First-principles data

- rhombohedral CoPdSi₄ (R3̄m), neutral vacancy on the Co sublattice, calculated in a cell of 24 atoms: PBEsol density of states within about 0.4 eV of the Fermi level 0.278 states/eV per atom
- In2HfO5, (001) film, about 11 Å thick (on the ordered crystal's own axes), with V for the outermost In: r2SCAN ionization energy 4.44 eV
- monoclinic FrRbO₄ (C2/m): HSE06 density of states within about 0.2 eV of the Fermi level 1.517 states/eV per atom
- tetragonal UGeTe (I4/mmm): HSE06 largest spin moment on one atom 1.927 μB; vs expt.: ordered moment 1.5 μB (for U, 4 K, neutron powder diffraction)
- CaMgY2 (P4/mmm), (110) surface, 7.9 Å film: r2SCAN density of states within about 0.2 eV of the Fermi level 1.295 states/eV per atom
- kesterite-type Cu₂ZnGeTe₄, vanadium dopant on a Ge site, 1 out of 4: PBEsol calculated gap between filled and empty levels 0.000 eV
- monoclinic FeZrBr₆ (C2/m), Te dopant on a Br site (site 2 of 2), 1 out of 24: optB88-vdW+U (remark: doubtful: the run may have ended in a false, metastable or unconverged electronic or spin state) largest spin moment on one atom 3.662 μB
- tetragonal Na₄NpO₅ (I4/m), N dopant on an O site (6-fold site), 1 out of 15: PBEsol+U net spin moment of the cell 4 μB, largest spin moment on one atom 1.017 μB
- Ca2Pd4Ga3Sb (P-4m2), neutral Ga vacancy (4-fold site), 30-atom cell: r²SCAN+SOC density of states within about 0.4 eV of the Fermi level 0.446 states/eV per atom
- CaYAuSn (F-43m), Zr substituting for Ca, 25% Zr: r2SCAN density of states within about 0.4 eV of the Fermi level 0.550 states/eV per atom
- WRh (P4/mmm), (110) surface, 9.7 Å film: r2SCAN surface energy 3.32 J/m2
- Mg5Y (R32), neutral Mg vacancy (next to 10 Mg and 2 Y), 24-atom cell, Mg-rich: HSE06 (remark: doubtful: it includes the strain energy of another functional's geometry) defect formation energy 0.97 eV
- tetragonal Ba₄Zn (I4/m): HSE12s calculated band gap 0.00 eV
- Ru4GeSi3 (P4/mmm), As substituting for Ge, 1 in 4: BEEF-vdW (remark: doubtful: it includes the strain energy of another functional's geometry) substitution energy 0.66 eV
- Ag2PbMnCl6 (R-3), (11-20) surface, 13.3 Å film: BEEF-vdW (remark: doubtful: it includes the strain energy of another functional's geometry) surface energy 0.19 J/m2
- BeIn2GeN4 (I-42m): r2SCAN volume 12.2 Å³/atom